Simulation summary

Task: estimate the OFR2 result for TiPtCu2 in I4/mmm.
Answer: DOS near EF (about ±0.2 eV) 0.659 states/eV per atom and average Fermi velocity 3.181 10⁵ m/s

Task: estimate the HSE06 result for KBe2BO3F2 in R32 (under biaxial strain of -0.75% in the (10-10) plane).
Answer: calculated electronic band gap 8.19 eV
Experimentally, unstrained KBe2BO3F2 (R32) has an optical gap of 8.45 eV (UV absorption edge).

Task: estimate the PBEsol result for In2PbICl5 in P1.
Answer: calculated electronic band gap 1.96 eV

Task: estimate the PBEsol result for Sn2GeSi5 in P3m1 (under biaxial strain of -0.8% in the (0001) plane).
Answer: mean atomic volume 23.3 A^3/atom

Task: estimate the r²SCAN result for MgZn2Se3 in P3m1.
Answer: hole effective mass mh* harmonically averaged over directions 0.351 m0

Q: What does r²SCAN give for c-Zr3N4 in I-43d (+1% biaxial strain in the (110) plane) (remark: without LO-TO splitting)?
A: The ω_max(Γ) is 673 cm-1.

Q: What does PBEsol give for Cu2B2S3Se in C2 (under biaxial strain of -1% in the (001) plane) (remark: without LO-TO splitting)?
A: The ω_max(Γ) is 663 cm-1.

Task: estimate the HSE06 result for Mg3ZnO4 in P-43m.
Answer: calculated lowest direct bandgap 4.457 eV

Q: What does r²SCAN give for Rh2IrAl3 in P4/mmm?
A: The DOS near EF (about ±0.2 eV) is 0.245 states/eV per atom, the Drude plasma energy ħω_p averaged over directions is 4.380 eV, the in-plane Drude plasma frequency is 4.415 eV, the Drude plasma energy ħω_p along the c axis is 4.309 eV, the direction-averaged resistivity scaling figure of merit (ρ0λ) is 21.09 10⁻¹⁶ Ω m² and the basal-plane ρλ is 19.88 10⁻¹⁶ Ω m².

Q: What does r2SCAN+SOC give for Mo2Rh in I4/mmm?
A: The basal-plane ρλ is 8.661 10⁻¹⁶ Ω m² and the ρ0λ along c is 12.02 10⁻¹⁶ Ω m².

Q: What does r2SCAN+D3(BJ) give for HfZr4S3Se7 in P3m1 (+2% [11-20] uniaxial strain) (remark: without LO-TO splitting)?
A: The ω_max(Γ) is 319 cm-1.

Task: estimate the r²SCAN result for Ta2Ni4Al3Ga3 in I4/mmm.
Answer: mean atomic volume 13.3 A^3/atom

Q: What does PBEsol give for TaPd in Pmma?
A: The formation energy per atom is -0.28 eV atom⁻¹.

Task: estimate the WC result for zinc-blende GaAs (+1.5% [001] uniaxial strain).
Answer: elastic strain energy 1.245 meV atom⁻¹ and uniaxial normal stress (compression negative) 1.179 GPa

Q: What does HSE06 give for LaRu2Zn2C in P4/mmm (remark: without LO-TO splitting)?
A: The ω_max(Γ) is 451 cm-1.

Q: What does r²SCAN give for Cs2NaZnF6 in Fm-3m (at 4 GPa) (remark: without LO-TO splitting)?
A: The ω_max(Γ) is 437 cm-1.

Q: What does PBEsol give for SrMo2O4 in I41/amd?
A: The formation energy per atom is -1.89 eV atom⁻¹.

Q: What does mTASK give for Cu2OSe in I-42d?
A: The DOS near EF (about ±0.2 eV) is 0.862 states/eV per atom.

Task: estimate the PET-MAD-S 1.6 (machine-learned potential) result for Fr2Li2ZnCuPo4 in C222.
Answer: compression modulus 23 GPa

Task: estimate the HSE06 result for Pd4Cu in I4/mmm (remark: without LO-TO splitting).
Answer: ω_max(Γ) 220 cm-1

Task: estimate the HISS+SOC result for La3CuGeSe7 in P63.
Answer: calculated electronic band gap 2.49 eV
Measurements on it find a band gap of 2.0 eV (hexagonal, approximate value).

Q: What does HSE06+BSE give for GeO2 in C2?
A: The lowest direct exciton binding energy is 1.060 eV, the energy of the lowest optically active exciton is 4.833 eV and the real part of the complex refractive index at 589 nm with excitonic effects is 1.726.
When GeO2 (amorphous) is measured, the refractive index is 1.6 (glass).

Task: estimate the LDA result for Ga7N3Sb3As in P1.
Answer: DOS near EF (about ±0.4 eV) 0.133 states/eV per atom

Q: What does PBEsol give for Mo3WO12 in Cm (+1.2% biaxial strain in the (001) plane)?
A: The lowest q = 0 optical phonon frequency ν_opt (minus sign if imaginary) is 41.42 cm-1, the mean electronic dielectric constant ε∞ is 5.754 and the isotropically averaged refractive index n(λ → ∞) is 2.399.